Simulation summary

LDA gives trigonal C2SiTi (space group P3m1) ((0001) in-plane biaxial strain of -1%) a lowest ω_opt(Γ) (< 0 if imaginary) of 198.3 1/cm. PET-OMat-S (machine-learned potential) gives PtAg2Ir3 (space group P4mm) a Voigt–Reuss–Hill shear modulus of 84.64 GPa, an E_VRH of 221.5 GPa, a C11 of 390.0 GPa, a C12 of 101.8 GPa, a C13 of 134.7 GPa and a C33 of 240.8 GPa. LDA predicts that orthorhombic O5TiW (space group Pmc2_1) (remark: doubtful) has a direction-averaged hole mass m_h (harmonic mean) of 3.501 m0. LDA predicts that CsPbBr3 (space group I4/mcm) has a mean atomic volume of 36.9 Å³/atom. Measurements on CsPbBr3 (Pnma) find a volume of 39.83 Å³/atom (diffraction). PET-OMat-S (machine-learned potential) gives monoclinic GeN4SnZn2 (space group Pc) (-1% uniaxial deformation along [100]) a mean atomic volume of 12.8 Å³/atom. r2SCAN predicts that tetragonal O6RuSr2Zr (space group I4/m) ((001) in-plane biaxial strain of +2.4%) has a (001) out-of-plane strain of -1.416 %. PBEsol predicts that wurtzite OZn (+0.5% uniaxial deformation along [11-20]) has a lowest ω_opt(Γ) (< 0 if imaginary) of 94.73 1/cm. LDA gives trigonal C2Ge2Si3Ta (space group P3m1) (at a pressure of 6 GPa) an average DOS within approximately ±0.2 eV of the Fermi level of 0.439 states/eV per atom. MACE-MPA-0 (machine-learned potential) predicts that rhombohedral InLiO2 (space group R-3m) has a mean atomic volume of 14.0 Å³/atom. PBE+U gives monoclinic CrLi3O8P2 (space group C2/m) a ΔE_f of -2.68 eV/atom. r2SCAN gives hexagonal Co3O8Zn2 (space group P6_3mc) a magnetic moment of 0.23 μB per atom. PBE gives cubic As4BGa3 (space group P-43m) a mean atomic volume of 21.2 Å³/atom. PBE predicts that trigonal Ge7Si (space group P3m1) ((0001) in-plane biaxial strain of +0.5%) has a cell length a of 4.064 Å, a unit-cell parameter c of 13.23 Å, a mass density of 4.708 g/cm³, a mean distance to the closest neighbouring atom of 2.472 Å, a min. Ge–1NN distance of 2.426 Å and a maximum first-shell Ge–neighbour separation r_max of 2.517 Å. rev-vdW-DF2 gives hexagonal S4Sn2WZr (space group P-6m2) ((0001) in-plane biaxial strain of +2.25%) a cell length a of 3.419 Å, a unit-cell parameter c of 18.06 Å, a mass density of 5.820 g/cm³, a mean distance to the closest neighbouring atom of 2.542 Å, a min. Zr–1NN distance of 2.565 Å and a maximum first-shell Zr–neighbour separation r_max of 2.565 Å. SevenNet-0 (machine-learned potential) predicts that trigonal Fe2MnNi (space group P3m1) has a compression modulus of 242 GPa. PBE predicts that L12 FeNi3 (space group Pm-3m) (remark: doubtful) has a Fermi-surface average of v_F of 3.165 10⁵ m/s.